Simulation summary

- Zr3Pt2AuAl3 (P31m), substitutional Ni on the Pt site, site fraction 1/6: optB88-vdW near-Fermi-level density of states (DOS, window half-width ≈ 0.4 eV) 0.558 states/eV per atom
- Ti8AgAuGa6 (I4/mmm): SCAN+rVV10 near-Fermi-level density of states (DOS, window half-width ≈ 0.4 eV) 0.732 states/eV per atom, mixing enthalpy with respect to P4/mmm Ti4AuGa3 and P4/mmm Ti4AgGa3 -7.195 meV atom⁻¹
- Hf3NbAl2 (P-3m1), substitutional Zr on the Hf site (11-fold site), site fraction 1/18: HSE near-Fermi-level density of states (DOS, window half-width ≈ 0.4 eV) 0.632 states/eV per atom
- Mg5Zn (Pmmm), substitutional Cd on the Zn site, site fraction 1/12: GGA-PBEsol near-Fermi-level density of states (DOS, window half-width ≈ 0.4 eV) 0.392 states/eV per atom
- MgV2O4 (I41/amd): r²SCAN+D3(BJ) (remark: not the ground state) near-Fermi-level density of states (DOS, window half-width ≈ 0.4 eV) 0.510 states/eV per atom, spin polarization near the Fermi level 99.38 %, largest local magnetic moment (spin contribution) 1.642 Bohr magnetons; vs experiment: ordered moment = 0.7 μB (for V, neutron diffraction)
- V2Co3NiSi6 (R3m): BEEF-vdW near-Fermi-level density of states (DOS, window half-width ≈ 0.4 eV) 0.445 states/eV per atom
- MgHf4Zr5 (P4/mmm): SG4 near-Fermi-level density of states (DOS, window half-width ≈ 0.4 eV) 1.288 states/eV per atom
- B2 NiMn (Pm-3m), Ge substituting for Mn, 1 in 16: r²SCAN near-Fermi-level density of states (DOS, window half-width ≈ 0.4 eV) 0.519 states/eV per atom, spin polarization near the Fermi level -41.77 %, total magnetic moment per cell 72.17 Bohr magnetons, largest local magnetic moment (spin contribution) 3.879 Bohr magnetons
- Ni3Sn (I4/mmm): HSE near-Fermi-level density of states (DOS, window half-width ≈ 0.4 eV) 0.416 states/eV per atom
- 6H-barium ruthenate, substitutional Ca on the Ba site (site 2 of 2), site fraction 1/6: GGA-PBEsol near-Fermi-level density of states (DOS, window half-width ≈ 0.4 eV) 0.672 states/eV per atom
- NbW3Se8 (Imm2), substitutional Fe on the W site (site 1 of 2), site fraction 1/6: vdW-DF near-Fermi-level density of states (DOS, window half-width ≈ 0.4 eV) 0.132 states/eV per atom
- Ca2Ag4Zn3Al (C222): MGGAC (remark: doubtful) near-Fermi-level density of states (DOS, window half-width ≈ 0.4 eV) 0.399 states/eV per atom